Calculated properties

GW (G0W0@PBEsol) gives InAlBP3 (Cm) (on the lattice of InAlBAs3) a computed band gap of 1.33 eV. HSE predicts that CoIrSb₂Te₂ (P2₁) has a computed band gap of 0.96 eV. Hartree-Fock predicts that Tl₂PtCl₆ (Fm3̄m) has a computed band gap of 9.03 eV. LDA predicts that PdNiGe (P4/nmm) ([110] axis strained uniaxially by +1.5%) has a computed band gap of 0.00 eV. HSE gives Mg4GeSe3S2 (Cm) a computed band gap of 1.51 eV. SCAN gives CsKCa₂As₂ (P4mm) (lattice fixed to that of CsKCa₂P₂) a computed band gap of 1.79 eV. MS-B86bl predicts that BaCaMo4O8 (Amm2) (+2.4% uniaxial strain along [001]) has a computed band gap of 0.00 eV. DD-RSH-CAM gives wurtzite-derived Zn₂PN₃ a computed band gap of 4.92 eV. In experiments on it, the band gap is 3.8 eV (powder, 295 K, diffuse reflectance).